DFT results

DFT (r2SCAN) gives triclinic Ag5Cs13F19 (space group P-1) an atomic volume of 24 A^3/atom.
r²SCAN+rVV10 gives tetragonal CrCdCs2Cl6 (space group I4/mmm) an atomic volume of 27 A^3/atom.
DFT (r2SCAN) predicts that TiRh6Si4 (space group P-6m2) has an atomic volume of 14 A^3/atom.
When BaSO4 (Pnma) is measured, the volume is 14.44 Å³/atom (293 K, diffraction). DFT (r2SCAN) gives BaSO4 (space group Pnma) an atomic volume of 15 A^3/atom.
DFT (r2SCAN) predicts that hexagonal AlMg2 (space group P-62m) has an atomic volume of 20 A^3/atom.
DFT (r2SCAN) predicts that tetragonal CrNiSbO6 (space group P42nm) has an atomic volume of 10 A^3/atom.
r²SCAN+rVV10 gives monoclinic Ti5K2O8N2 (space group C2/m) an atomic volume of 12 A^3/atom.
DFT (r2SCAN) predicts that cubic Cu2MgLa (space group Fm-3m) has an atomic volume of 20 A^3/atom.
r²SCAN+rVV10 gives monoclinic Bi2Pt2Sr (space group P21/m) an atomic volume of 25 A^3/atom.
r²SCAN+U predicts that Mg2Ni5O4F6 (space group R-3m) has an atomic volume of 11 A^3/atom.
DFT (r2SCAN) predicts that Sr2CuGa2O7 (space group P-421m) has an atomic volume of 15 A^3/atom.
In experiments on La3Te4 (I-43d), the volume is 31.88 Å³/atom (diffraction). DFT (PBE) gives Th3P4-type La3Te4 an atomic volume of 33 A^3/atom.
DFT (r2SCAN) gives La9Ni2Sb8 (space group P31m) an atomic volume of 33 A^3/atom.
DFT (r2SCAN) gives tetragonal Ni2La2O5 (space group P4/mmm) an atomic volume of 12 A^3/atom.
DFT (PBE) predicts that orthorhombic Li2SiSe3 (space group Cmc21) has an atomic volume of 24 A^3/atom.
As measured, BaI2 (Pnma) has a volume of 42.18 Å³/atom (diffraction). r²SCAN+rVV10 gives cubic barium diiodide (space group Fm-3m) an atomic volume of 47 A^3/atom.
DFT (r2SCAN) gives KCaBi (space group P4/nmm) an atomic volume of 41 A^3/atom.
DFT (r2SCAN) predicts that cubic KRbCsP (space group F-43m) has an atomic volume of 35 A^3/atom.
DFT (r2SCAN) predicts that hexagonal BiInAu2 (space group P-6m2) has an atomic volume of 24 A^3/atom.
r²SCAN+D4 predicts that Ti3VS4 (space group P-3m1) has an atomic volume of 15 A^3/atom.
When Fe2MoB4 (Immm) is measured, the volume is 8.47 Å³/atom (diffraction). DFT (PBE) predicts that orthorhombic Fe2MoB4 (space group Immm) has an atomic volume of 8 A^3/atom.
DFT (r2SCAN) gives tetragonal In3MgSr (space group I-4m2) an atomic volume of 28 A^3/atom.
DFT (r2SCAN) predicts that brownmillerite AlMnSr2O5 has an atomic volume of 13 A^3/atom.
r²SCAN+U predicts that monoclinic FeKSb2O5 (space group C2) has an atomic volume of 21 A^3/atom.